CaC2-III by vdW-DF3-opt1 => volume 15.6 A^3/atom [measured: CaC2 (P-1): volume 16.32 Å³/atom (diffraction)]
ScTe (space group P63/mmc) by hybrid DFT (HSE06) => volume 25.0 A^3/atom [measured: volume 24.71 Å³/atom (293 K, diffraction)]
orthorhombic Ti3Ru (space group Cmcm) by DFT (r2SCAN) => volume 15.6 A^3/atom
monoclinic ordered K0.5Rb0.5IO3 (space group Pm) by DFT (PBEsol) => volume 17.5 A^3/atom
monoclinic Ba2ReH7 (space group Cm) by hybrid DFT (HSE06) => volume 14.4 A^3/atom
tetragonal ordered Ge0.5Si0.5C (space group P-4m2), +2% biaxial strain in the (001) plane by mBEEF => volume 11.2 A^3/atom
hexagonal AgAlO2 (space group P6_3/mmc) by SCAN+rVV10 => volume 10.9 A^3/atom [measured: volume 11.09 Å³/atom (diffraction)]
full-Heusler NbFe2Al, -2% biaxial strain in the (110) plane by DFT (PBEsol) => volume 12.2 A^3/atom